* OF2 [Fm-3m, No. 225]: r2SCAN+D3(BJ) (remark: doubtful) ρ 3.105 g/cm^3
* Au8Zn2Mg [C2/m, No. 12]: HSE06 average volume per atom 16.9 A^3/atom
* La2S2HF [P-6m2], on the lattice of La2Se2HF: DD-r2SCANH theoretical bandgap 3.59 eV
* MnFeGa [Pnma, No. 62]: LDA magnetization M 1.60 μ_B/atom
* AuInS2 [P42/m], +1% biaxial strain in the (001) plane: HSE06 average volume per atom 35.2 A^3/atom
* cubic perovskite BaNbO3 [Pm-3m]: LDA N(E) within ~0.2 eV of E_F 0.238 states/eV per atom, Voigt–Reuss–Hill shear modulus 105.2 GPa, VRH Young's modulus 268.9 GPa, elastic stiffness constant C11 388.6 GPa, elastic stiffness constant C12 107.8 GPa, elastic stiffness constant C44 86.66 GPa
* Cd5Hg2Te7 [R3m]: HSE06 theoretical direct gap E_g,dir 0.880 eV
* La3Au2Si4 [C2/m, No. 12]: r2SCAN+SOC average volume per atom 22.8 A^3/atom
* ordered Cd0.6Mg0.4S0.2Se0.8 [R3m, No. 160]: MACE-MPA-0 (machine-learned potential) elastic stiffness constant C44 12.89 GPa, VRH Poisson's ratio 0.347, longitudinal wave velocity of the polycrystalline aggregate 3.858 km/s, speed of sound (shear waves, polycrystal) 1.865 km/s, θ_D from the mean sound velocity 205.2 K
* SnBeS2 [R-3m, No. 166], at 1.5 GPa: PBEsol N(E) within ~0.2 eV of E_F 0.193 states/eV per atom, mean magnitude of the group velocity on the Fermi surface 5.556 10⁵ m/s
* K2NiCl5 [I4mm]: LDA magnetization M 0.12 μ_B/atom
* hcp Ni [P63/mmc, No. 194]: EAM (force field) average volume per atom 10.9 A^3/atom; vs measured: Ni (Fm-3m): volume 10.94 Å³/atom (293 K, diffraction)
* MoPt3 [Pmmn, No. 59]: MACE-MPA-0 (machine-learned potential) bulk modulus K 279 GPa
* InGa2 [I4/mmm]: HSE12s N(E) within ~0.2 eV of E_F 0.373 states/eV per atom, mean magnitude of the group velocity on the Fermi surface 14.84 10⁵ m/s
* FeGa4Al [I4/mcm], +3% uniaxial strain along [110]: r²SCAN N(E) within ~0.4 eV of E_F 0.397 states/eV per atom, spin polarisation in the vicinity of the Fermi level -33.61 %, highest spin moment of any atom 1.603 Bohr magnetons
* Sr2CaCoS6 [P21/c, No. 14], on the lattice of Sr2CaIrS6: PBEsol bulk modulus K 47 GPa
* BaZrPd2Sb2 [P-3m1, No. 164], +3% biaxial strain in the (0001) plane: MACE-MPA-0 (machine-learned potential) energy difference ΔE with respect to the unstrained lattice 18.19 meV per atom, half-trace of the in-plane stress tensor (compression negative) 3.687 GPa
* Pb2SiTeSe3 [P21/m, No. 11]: r²SCAN average electron effective mass 0.30 mₑ
* CuCoSnTe4 [Imma, No. 74]: PBEsol+DMFT theoretical bandgap 0.00 eV
* Sr2HfPbO6 [R3]: SevenNet-0 (machine-learned potential) elastic stiffness constant C44 55.71 GPa, VRH Poisson's ratio 0.294, longitudinal wave velocity of the polycrystalline aggregate 5.112 km/s, speed of sound (shear waves, polycrystal) 2.759 km/s, θ_D from the mean sound velocity 374.7 K
* SrCa3Pt2Pd [R-3m, No. 166], R-3m order with 50% unlike pairs: HISS (remark: doubtful: it includes the strain energy of another functional's geometry) energy relative to the R3m ordering with 50% unlike pairs 0.307 meV per atom
* Cs2PoI6 [Fm-3m, No. 225]: DD-RSH-CAM theoretical bandgap 3.01 eV
* Cs2NaScCl6 [P4/mmm, No. 123], P4/mmm order with 33% unlike pairs: HSE06 ρ 2.971 g/cm^3, avg. NN distance r_NN 2.722 Å
* MgCd2Zn3S6 [P3m1, No. 156]: PBEsol theoretical bandgap 1.40 eV
* NbTi4Mo5 [P4/mmm]: PET-OMat-S (machine-learned potential) minimum optical phonon frequency ω_min at the Γ point (imaginary modes negative) 15.76 cm^-1
* Ca3V2O8 [C2/m], -2.25% uniaxial strain along [010]: DD-r2SCANH theoretical bandgap 6.08 eV; vs measured: unstrained Ca3V2O8 (R3c): optical gap 3.5 eV (fundamental absorption boundary, optical absorption)
* Cs3RbK2Sb2 [P3m1]: r²SCAN average electron effective mass 0.19 mₑ
* Pt2S3 [R-3m]: MVS N(E) within ~0.2 eV of E_F 0.194 states/eV per atom
* Ga4SnSb2Se [I-42m, No. 121]: MACE-MPA-0 (machine-learned potential) minimum optical phonon frequency ω_min at the Γ point (imaginary modes negative) 55.55 cm^-1
* InGa3Al2N6 [R3, No. 146]: PET-OMat-S (machine-learned potential) E_form -0.72 eV/atom
* FeNi9Zn2 [P4/mmm, No. 123]: r²SCAN N(E) within ~0.4 eV of E_F 0.735 states/eV per atom, spin polarisation in the vicinity of the Fermi level -50.35 %, highest spin moment of any atom 3.083 Bohr magnetons
* C3Si [Pmma]: rSCAN theoretical direct gap E_g,dir 0.950 eV